rigid-ion Morse (force field) run on Ti2CaSrO6 (I-42m), (001)-plane biaxial strain: -1.6% finished: volume = 11.5 Å³ per atom
GGA-PBEsol run on Pd6Ge2Si (P-62m), P-62m ordering, 42% unlike pairs (remark: doubtful: it includes the strain energy of another functional's geometry) finished: formation energy = -0.59 eV per atom
GGA-PBEsol run on Nb (Fm-3m) finished: volume = 18.1 Å³ per atom; vs experimental value: Nb (Im-3m): volume 18.56 Å³/atom (diffraction)
mBJ run on TiZr2HfO8 (I-42m), uniaxial strain ∥ [100]: -3% finished: hole mass (harmonic mean over directions) = 1.998 m_e
DFT-LDA run on SnSi3Ge4 (I-42m) (remark: doubtful: it includes the strain energy of another functional's geometry) finished: energy relative to the P-4m2 order = -7.819 meV/atom
GGA-PBEsol run on ZnCdSeTe (P3m1) (remark: doubtful) finished: mean electronic relative permittivity = 8.524, long-wavelength refractive index (mean over directions) = 2.920
DFT-LDA run on Mg2CdZnO4 (P3m1) finished: hole mass (harmonic mean over directions) = 0.932 m_e, shear modulus (Hill average) = 34.68 GPa, Young's modulus (Hill average) = 95.30 GPa, elastic constant C11 = 171.5 GPa, elastic constant C12 = 101.6 GPa
rigid-ion Morse (force field) run on Zn6MgO7 (Imm2), (001)-plane biaxial strain: +1% finished: volume = 11.8 Å³ per atom
PET-OMat-S (machine-learned potential) run on defect chalcopyrite CdGa2Se4 (I-4), +0.75% biaxial strain in the (110) plane finished: energy relative to the unstrained cell = 0.638 meV/atom, mean in-plane stress, positive in tension = 0.501 GPa
GGA-PBEsol run on In2GaPAs2 (P3m1) finished: lowest optical phonon at the zone centre (negative if imaginary) = 41.47 cm⁻¹
MEAM (force field) run on Al7Ni (I4/mmm) finished: lowest optical phonon at the zone centre (negative if imaginary) = 130.0 cm⁻¹
GGA-PBE run on PbTa2O6 (R3) finished: volume = 14.1 Å³ per atom
GGA-PBEsol run on ZnCd2S2Se (I-4m2), (001)-plane biaxial strain: +0.5% finished: volume = 23.9 Å³ per atom
PBE+U+D3(BJ) run on CuRbH2O2 (C2) finished: electron effective mass = 0.71 electron masses
PBE+U run on VNiAuF6 (P42nm) finished: largest spin moment on one atom = 1.930 μB
DFT-LDA run on Cd4YPO4 (P4/mmm), (001)-plane biaxial strain: +1.6% finished: energy relative to the unstrained cell = 5.633 meV/atom, mean in-plane stress, positive in tension = 3.692 GPa
LAK run on BiPb (P-6m2) (remark: doubtful) finished: energy relative to the P4/mmm structure = 28.72 meV/atom
HSE06@PBE run on BiAu2AsO8 (C2), +3% axial strain along [100] at fixed cross-section finished: calculated band gap = 2.42 eV
PBE+D3(BJ) run on WS2 (P63/mmc), (0001)-plane biaxial strain: -2.4% finished: calculated band gap = 0.92 eV; vs experimental value: unstrained WS2 (P63/mmc): band gap 1.32 eV (indirect, bulk)
optB88-vdW run on AlInPAs (Pmm2) finished: calculated band gap = 0.88 eV
GGA-PBEsol run on TiHfPb2O6 (P4/mmm) (remark: doubtful) finished: electron effective mass = 0.74 electron masses
PET-OMAD-S (machine-learned potential) run on CaSn2Sb2 (P-3m1) finished: lowest optical phonon at the zone centre (negative if imaginary) = 49.89 cm⁻¹
MACE-MPA-0 (machine-learned potential) run on CoMnLa2Si2 (P-4m2) finished: bulk modulus = 42 GPa
HSE06@PBE run on GeSi2N4 (P21/m), uniaxial strain ∥ [001]: +1% finished: calculated band gap = 4.91 eV
GGA-PBE run on Ti2NbHf3C6 (C2/m), (001)-plane biaxial strain: +1% finished: volume = 11.7 Å³ per atom
PET-MAD-S 1.6 (machine-learned potential) run on Pb2SeTe (R-3m), +1% biaxial strain in the (0001) plane finished: energy relative to the unstrained cell = 1.003 meV/atom, mean in-plane stress, positive in tension = 0.496 GPa
GGA-PBE run on GaScCu2O4 (P-3m1) finished: lowest optical phonon at the zone centre (negative if imaginary) = 50.11 cm⁻¹, mean electronic relative permittivity = 5.904, long-wavelength refractive index (mean over directions) = 2.430
GGA-PBEsol run on Si5GeN8 (Pm), uniaxial strain ∥ [010]: -2.4% finished: electron effective mass = 0.74 electron masses
GGA-PBE run on Fe3Y4B6 (R-3m) finished: largest spin moment on one atom = 2.940 μB
GGA-PBEsol run on ReLa2O5 (P4/n) finished: electron effective mass = 1.03 electron masses
r2SCAN meta-GGA run on Zn2CdMg2Te5 (Imm2), (010)-plane biaxial strain: -0.75% finished: longest distance from Te to its first shell of neighbours = 2.815 Å, strain normal to the (010) plane = 0.617 %
GGA-PBE run on CuFeC2O6 (R-3), -2.25% biaxial strain in the (0001) plane finished: largest spin moment on one atom = 3.802 μB, energy relative to the unstrained cell = 8.203 meV/atom, mean in-plane stress, positive in tension = -5.614 GPa